DFT (r2SCAN) run on orthorhombic SnPb3STeSe2 in Pmm2, -1% uniaxial strain along [100] (remark: without LO-TO splitting) finished: highest phonon wavenumber at q = 0 (without LO–TO splitting) = 197 cm-1
hybrid DFT (HSE06) run on tetragonal RuPb2 in I4/mcm, at 6 GPa finished: computed electronic band gap = 0.0 eV
DFT (PBEsol) run on rhombohedral AgRhTe2 in R-3m finished: enthalpy of formation = -0.1 eV/atom
GFN1-xTB (tight binding) run on zinc-blende SiGe in F-43m, +2.25% uniaxial strain along [110] finished: atomic volume = 23 A^3/atom
DFT-LDA run on trigonal Sc2C in P-3m1, +1% biaxial strain in the (0001) plane finished: atomic volume = 17 A^3/atom
PET-OMAD-S (machine-learned potential) run on tetragonal Ca4AsSe2Cl in I4/mmm finished: atomic volume = 25 A^3/atom
DFT (PBEsol) run on BaMg2O3 in Immm finished: atomic volume = 13 A^3/atom
DFT (r2SCAN) run on tetragonal Al2SbAs in P-4m2, 1 + 1 superlattice finished: atomic volume = 26 A^3/atom
DFT-LDA run on cubic Ru2Si in Fm-3m, at 12 GPa finished: density of electronic states g(E) within roughly 0.2 eV on either side of the Fermi level = 0.989 states/eV per atom, mean Fermi velocity ⟨vF⟩ = 5.412 10⁵ m/s
hybrid DFT (HSE06) run on cubic SrLaAgGe in F-43m (remark: without LO-TO splitting) finished: highest phonon wavenumber at q = 0 (without LO–TO splitting) = 133 cm-1
r2SCAN+D3(BJ) run on orthorhombic CSe in Pnma, at 0.5 GPa (remark: doubtful) finished: atomic volume = 25 A^3/atom
PET-OMat-S (machine-learned potential) run on hexagonal HfAuAl in P6_3/mmc finished: bulk modulus = 122 GPa
PBE0 run on LiHTe in Ama2 finished: minimum optical phonon frequency ω_min at the Γ point (imaginary modes negative) = 57.16 cm-1
WC run on tetragonal BeO in I4/m finished: enthalpy of formation = -2.7 eV/atom; vs lab value: BeO (P63mc): formation enthalpy -610.9 kJ/mol (298 K)
DFT (PBEsol) run on BaSrFe4P4 in Cmmm finished: atomic volume = 17 A^3/atom
DFT (r2SCAN) run on tetragonal GeS2 in I-42d, +1.2% uniaxial strain along [110] finished: computed electronic band gap = 3.0 eV; vs lab value: unstrained GeS2 (phase not stated): band gap 3.4 eV
r2SCAN-L run on rhombohedral Y2N in R-3m finished: atomic volume = 21 A^3/atom
HISS run on CuBiS2 in Pnma finished: computed electronic band gap = 1.6 eV; vs lab value: band gap 1.65 eV
DFT-LDA run on hexagonal W2Ti3C5 in P-6m2 finished: enthalpy of formation = -0.2 eV/atom
HSE06+D3(BJ) run on 2H-WSe2, +3% uniaxial strain along [11-20] finished: computed direct band gap = 1.766 eV; vs lab value: unstrained WSe2 (2H, P63/mmc): smallest direct gap 1.73 eV
vdW-DF3-opt2 run on hexagonal InGaSSe in P6_3mc finished: enthalpy of formation = -0.5 eV/atom
DFT (PBEsol) run on Al3BNP3 in Cm finished: minimum optical phonon frequency ω_min at the Γ point (imaginary modes negative) = 99.76 cm-1
PBEsol+D3(BJ) run on monoclinic BaPb2Br5Cl in Cm (remark: doubtful: it includes the strain energy of another functional's geometry) finished: enthalpy of formation = -1.6 eV/atom
DFT (PBEsol) run on hexagonal ZrTa2C in P6_3/mmc (remark: without LO-TO splitting) finished: highest phonon wavenumber at q = 0 (without LO–TO splitting) = 655 cm-1
GFN1-xTB (tight binding) run on trigonal SbGa3P4 in P3m1 finished: atomic volume = 24 A^3/atom
PET-OMat-S (machine-learned potential) run on β-ZrSi in Cmcm, +2.4% uniaxial strain along [010], other dimensions held finished: minimum optical phonon frequency ω_min at the Γ point (imaginary modes negative) = 146.1 cm-1
MS0 run on γ-Si3N4, +0.8% uniaxial strain along [001] finished: total energy per atom referenced to zero strain = 0.986 meV atom⁻¹, uniaxial stress (tension positive) = 3.681 GPa
PET-OMat-S (machine-learned potential) run on tetragonal Ni6GeAs in P4/mmm finished: bulk modulus = 182 GPa
PET-OMat-S+D3(BJ) (machine-learned potential) run on Sb3InSe2S2Te2 in Cm finished: enthalpy of formation = -0.3 eV/atom
MACE-MPA-0 (machine-learned potential) run on YCuZnAl2 in I4mm finished: G_VRH = 45.62 GPa, isotropic Young's modulus in the Voigt–Reuss–Hill (VRH) scheme = 116.5 GPa, single-crystal elastic constant C11 = 130.9 GPa, single-crystal elastic constant C12 = 57.01 GPa, single-crystal elastic constant C13 = 69.95 GPa, single-crystal elastic constant C33 = 129.7 GPa
r2SCAN+rVV10 run on h-BN, +2.4% uniaxial strain along [1-100] finished: atomic volume = 9 A^3/atom; vs lab value: unstrained BN (P63/mmc): volume 9.04 Å³/atom (diffraction)
HSEsol run on Ir2Pd3 in C2/m finished: density of electronic states g(E) within roughly 0.4 eV on either side of the Fermi level = 0.856 states/eV per atom